| crystal | space group | system | functional | remark | theoretical VBM–CBM gap [eV] | measured |
|---|---|---|---|---|---|---|
| (110)-oriented half-Heusler LiCdAs surface | - | 11.2 Å thick film | DFT-PBEsol | - | 0.4 | - |
| ordered Hf0.5Zr0.5S2 | P-1 | - | PBE0 | - | 2.2 | - |
| GeSb2Te4 | R3m | ultrathin sheet, 1 monolayer | DFT-HSE06 | doubtful: the step to a band edge, which was taken from another method's bands, may not hold here | 0.7 | - |
| Li6AsPO8 | Pm | - | DFT-r2SCAN | - | 5.6 | - |
| Zn4S3O | P-43m | - | PBE+D4+U | - | 1.6 | - |
| Mg3Zn3Al4N8 | C2 | - | HSE06@PBE | - | 3.2 | - |
| (110)-oriented cubic GaP surface | - | 3.8 Å thick film | HSE06@PBE | - | 2.6 | bulk GaP (F-43m): band gap 2.26 eV (300 K) |
| ZrSnS4 | P2/m | ultrathin sheet, 1 monolayer | optB86b-vdW | - | 0.2 | - |
| (10-11)-oriented AuAg surface | R-3m | 7.5 Å thick film | DFT-PBEsol | - | 0.0 | - |
| GaB3P4 | P-43m | - | MS2 | - | 0.8 | - |
| ordered Ta0.5Nb0.5N | - | thin (10-10)-oriented layer, approximately 10 Å thick | PW91 | - | 0.0 | - |
| Ca3CdO4 | P4/mmm | - | DFT-HSE06 | - | 3.3 | - |